First-principles data

Ga4AsSb3 [Pmm2, no. 25], at the lattice parameters of In4AsSb3
functional: PET-OMat-S (machine-learned potential)
lowest optical phonon at the zone centre (negative if imaginary): 54.16 cm⁻¹

TaPt2 [Immm, no. 71]
functional: TPSS
remark: doubtful: it includes the strain energy of another functional's geometry
formation energy: -0.74 eV per atom

LiKSO4 [I-4]
functional: MS-B86bl
volume: 16.8 Å³ per atom
experiment: LiKSO4 (P63): volume 14.12 Å³/atom (diffraction)

B4NAs3 [Pmm2, no. 25]
functional: HSE06 hybrid DFT
theoretical band gap: 0.82 eV

RbH2I [Pmmn, no. 59], at the lattice parameters of CsH2I
functional: PBEsol0
theoretical smallest direct gap: 5.974 eV

wolframite-type InVO4 [P2/c, no. 13], biaxially strained by -0.75% in the (100) plane
functional: r2SCAN meta-GGA
longest distance from In to its first shell of neighbours: 2.295 Å
strain normal to the (100) plane: 0.701 %

LaAlO3 [Imma, no. 74]
functional: DFT (PBEsol)
static dielectric constant: 26.8
experiment: LaAlO3 (phase not stated): static permittivity 25

Zn2CdTe3 [Cmc2_1, no. 36]
functional: PET-MAD-S 1.6+D3(BJ) (machine-learned potential)
lowest optical phonon at the zone centre (negative if imaginary): 37.61 cm⁻¹

InAl3N3Sb [P3m1]
functional: rVV10
density of states within about 0.2 eV of the Fermi level: 0.146 states/eV per atom

TiGe2 [I4/mmm, no. 139]
functional: r2SCAN meta-GGA
density of states within about 0.2 eV of the Fermi level: 0.871 states/eV per atom
mean Fermi velocity: 4.570 10⁵ m/s

RbNaMgO2 [C2/c, no. 15], biaxially strained by +3% in the (001) plane
functional: r2SCAN meta-GGA
energy relative to the unstrained cell: 8.552 meV/atom
mean in-plane stress, positive in tension: 2.755 GPa

ScIn3GaN5 [R3m, no. 160]
functional: HISS
elastic constant C13: 96.59 GPa
elastic constant C33: 315.0 GPa
elastic constant C44: 52.93 GPa
Poisson's ratio (Hill average): 0.324
longitudinal speed of sound in a polycrystal: 6.402 km/s
transverse speed of sound in a polycrystal: 3.270 km/s